First-principles data

Compound  Symmetry  Case  Functional  Remark  Result  measured
Pd1 S3 Si1  C2/m  iron substituting for palladium, 1 in every 6 substituted  HSE12s  -  calculated widest DOS gap near the Fermi level EF 2.196 eV; calculated HOMO-LUMO gap 2.196 eV; total magnetic moment per cell 4 μ_B; maximum local spin moment 3.634 μ_B  -
Ag2 Bi2 Cs3 Rb1  Pm  potassium substituting for cesium (site 1 of 3), with 8.33% potassium  HISS+SOC  -  calculated widest DOS gap near the Fermi level EF 1.110 eV; calculated HOMO-LUMO gap 1.110 eV  -
Ge9Si5  Cm  -  LDA  -  calculated widest DOS gap near the Fermi level EF 0.411 eV; calculated HOMO-LUMO gap 0.411 eV  -
As5 Ga1 In7 P3  P1  neutral vacant phosphorus site (site 1 of 3), supercell size: 32 atoms  HSE  -  calculated widest DOS gap near the Fermi level EF 0.492 eV; calculated HOMO-LUMO gap 0.000 eV  -
Bi2O2Te  I4/mmm  -  ωB97X  -  calculated widest DOS gap near the Fermi level EF 4.235 eV; calculated HOMO-LUMO gap 4.235 eV  -
CSiO4  P21  Al substituting for C, 1 in 4  HSE  -  calculated widest DOS gap near the Fermi level EF 7.133 eV; calculated HOMO-LUMO gap 0.567 eV; total magnetic moment per cell 1 μ_B; maximum local spin moment 0.312 μ_B  -
SnGeSi4N8  I-4  neutral Ge-on-Si antisite, 28-atom cell  GW (G0W0@r2SCAN)  -  calculated widest DOS gap near the Fermi level EF 4.503 eV; calculated HOMO-LUMO gap 4.503 eV  -
Cd1 Mg1 Te2  Pmc2₁  -  GW (G0W0@HSE06)  -  calculated widest DOS gap near the Fermi level EF 2.696 eV; calculated HOMO-LUMO gap 2.696 eV  -
Ag1 Cl3 Na2  C2/m  lead substituting for silver, 1 in every 5 substituted  r2SCAN+D3(BJ)  -  calculated widest DOS gap near the Fermi level EF 3.017 eV; calculated HOMO-LUMO gap 0.000 eV  -
Be1 Te1  P4₂/mnm  sulfur substituting for tellurium, 1 in every 16 substituted  DD-RSH-CAM+SOC  -  calculated widest DOS gap near the Fermi level EF 2.609 eV; calculated HOMO-LUMO gap 2.609 eV  undoped Be1 Te1 (zincblende, F-43m): band gap 2.7 eV
La2 Mo1 O6  I4₁/acd  vanadium substituting for molybdenum, 1 in every 4 substituted  r²SCAN  -  calculated widest DOS gap near the Fermi level EF 2.906 eV; calculated HOMO-LUMO gap 0.000 eV  La2 Mo1 O6 (I41/acd): optical gap 3.65 eV (at an unstated temperature, by reflection spectroscopy, on a powder)
Al2 Ga4 In1 N7  Cm  neutral vacant nitrogen site (site 3 of 7), supercell size: 42 atoms  HSE  doubtful  calculated widest DOS gap near the Fermi level EF 1.562 eV; total magnetic moment per cell 0.500 μ_B; maximum local spin moment 0.074 μ_B  -
Mg3 Nb6 O11  P-3m1  selenium substituting for magnesium (6-fold site), 1 in every 6 substituted  DD-RSH-CAM  doubtful: a hybrid seldom loses a moment, so this one has probably kept a false state from its start  calculated widest DOS gap near the Fermi level EF 1.224 eV; calculated HOMO-LUMO gap 0.000 eV; total magnetic moment per cell 0.000 μ_B; maximum local spin moment 0.000 μ_B  -
Mg1 S2 Te2 Zn3  P3m1  -  DD-RSH-CAM  -  calculated widest DOS gap near the Fermi level EF 1.499 eV; calculated HOMO-LUMO gap 1.499 eV  -
Cu1 F6 Y1  R-3  silver substituting for copper, 1 in every 4 substituted  HSE  -  calculated widest DOS gap near the Fermi level EF 5.202 eV; calculated HOMO-LUMO gap 2.890 eV; total magnetic moment per cell 8 μ_B; maximum local spin moment 1.263 μ_B  -
Al2 As1 P1  P1  -  GGA-PBEsol  doubtful: it relaxed to a cell whose proportions differ from the given one's by over 8%  calculated widest DOS gap near the Fermi level EF 1.546 eV; calculated HOMO-LUMO gap 1.546 eV  -
LuScHfO5  Cmc21  Zr substituting for Hf, 1 in 4  r²SCAN  -  calculated widest DOS gap near the Fermi level EF 5.034 eV; calculated HOMO-LUMO gap 5.034 eV  -
Br6 Na2 Tl1 Y1  R3  cobalt substituting for thallium, 1 in every 4 substituted  HSE  -  calculated widest DOS gap near the Fermi level EF 2.738 eV; calculated HOMO-LUMO gap 2.738 eV; total magnetic moment per cell 2 μ_B; maximum local spin moment 1.953 μ_B  -
Mg1 O8 Ta2 Zr1  P2  neutral magnesium on the tantalum site (site 2 of 2), supercell size: 24 atoms  LDA  doubtful: the moment doesn't fit the electron count, so bands are partly filled on this k-mesh  calculated widest DOS gap near the Fermi level EF 3.748 eV; calculated HOMO-LUMO gap 0.000 eV  -
O7 Sc1 Ti2 Y1  C2  nitrogen substituting for oxygen (site 3 of 4), with 7.14% nitrogen  HSE  -  calculated widest DOS gap near the Fermi level EF 2.131 eV; calculated HOMO-LUMO gap 2.111 eV; total magnetic moment per cell 1 μ_B; maximum local spin moment 0.566 μ_B  -
orthorhombic CuGeO₃  Pmma  lithium substituting for germanium, 1 in every 6 substituted  HISS  not the ground state  calculated widest DOS gap near the Fermi level EF 2.327 eV; calculated HOMO-LUMO gap 1.228 eV; total magnetic moment per cell 5 μ_B; maximum local spin moment 0.838 μ_B  undoped CuGeO3 (orthorhombic chain germanate, Pmma): band gap 3.5 eV (optical absorption)
Ge1 In2 Mg1 O6  R3  neutral vacant magnesium site, supercell size: 40 atoms  GW (G0W0@r2SCAN)  -  calculated widest DOS gap near the Fermi level EF 2.211 eV  -
Li8 N2 Te1  I4₁md  arsenic substituting for nitrogen, 1 in every 8 substituted  HSE  -  calculated widest DOS gap near the Fermi level EF 2.880 eV; calculated HOMO-LUMO gap 2.880 eV  -
Ag2 Al1 Bi1 S4  Pmn2₁  platinum substituting for silver, 1 in every 8 substituted  WC  -  calculated widest DOS gap near the Fermi level EF 1.135 eV; calculated HOMO-LUMO gap 0.000 eV  -
KIn2ClBr2  I4/mmm  Rb substituting for K, 1 in 5  BLYP  -  calculated widest DOS gap near the Fermi level EF 2.208 eV; calculated HOMO-LUMO gap 2.208 eV  -
2H-SnS₂  P-3m1  yttrium substituting for tin, 1 in every 9 substituted  AK13  -  calculated widest DOS gap near the Fermi level EF 2.073 eV; calculated HOMO-LUMO gap 0.000 eV  undoped SnS2 (2H polytype, hexagonal layered, P-3m1): band gap 2.48 eV (single crystal, 0 K, FTIR optical absorption)
cation-ordered rock-salt Li₃NbO₄  -  zinc substituting for niobium, 1 in every 4 substituted  HSE  -  calculated widest DOS gap near the Fermi level EF 3.237 eV; calculated HOMO-LUMO gap 0.000 eV; total magnetic moment per cell 3 μ_B; maximum local spin moment 0.633 μ_B  -
weberite (Na₂MgAlF₇)  -  oxygen substituting for fluorine (next to 1 Al), 1 in every 28 substituted  r²SCAN  doubtful  calculated widest DOS gap near the Fermi level EF 4.095 eV  -
Ba4B2N4O  Cmce  Rb substituting for Ba (10-fold site), 1 in 16  r²SCAN  -  calculated widest DOS gap near the Fermi level EF 3.352 eV; calculated HOMO-LUMO gap 0.000 eV  -
SrW2O6  C2/m  -  GW (G0W0@r2SCAN)  -  calculated widest DOS gap near the Fermi level EF 2.935 eV; calculated HOMO-LUMO gap 2.935 eV  -
Ba2 Bi1 K1 O5  Immm  phosphorus substituting for oxygen (next to 1 Bi), 1 in every 20 substituted  r²SCAN  -  calculated widest DOS gap near the Fermi level EF 0.886 eV; calculated HOMO-LUMO gap 0.886 eV  -
WZ InP  -  -  HSE  -  calculated widest DOS gap near the Fermi level EF 1.564 eV; calculated HOMO-LUMO gap 1.564 eV  InP (P63mc): band gap 1.42 eV (nanostructure, 300 K, photoluminescence)